## MgW (Cmmm)
PET-OMAD-S (machine-learned potential) results
cell volume per atom: 16.6 Å3/atom
lab value: MgW (P2/c): volume = 32.58 Å³/atom (diffraction)

## VZrSiGe (Pmm2, No. 25), at 7.5 GPa
PET-MAD-S 1.6 (machine-learned potential) results
cell volume per atom: 15.5 Å3/atom

## cubic TiSrO3 (Pm-3m, No. 221), +0.5% strain applied along the [111] axis
DFT-LDA results
cell volume per atom: 11.5 Å3/atom
lab value: unstrained TiSrO3 (Pm-3m): volume = 11.91 Å³/atom (diffraction)

## HfPdS4 (P2/m)
r2SCAN+rVV10 results
cell volume per atom: 20.5 Å3/atom

## Al13Os4 (C2/m)
GGA-PBE results
cell volume per atom: 15.5 Å3/atom

## Na6CSe (R-3m, No. 166)
GGA-PBEsol results
cell volume per atom: 26.8 Å3/atom

## trigonal Te
PBE+D3 results
cell volume per atom: 33.4 Å3/atom
lab value: volume = 34.00 Å³/atom (diffraction)

## ZnMg3Se4 (R-3m, No. 166), at 6 GPa
PET-OMAD-S (machine-learned potential) results
cell volume per atom: 18.3 Å3/atom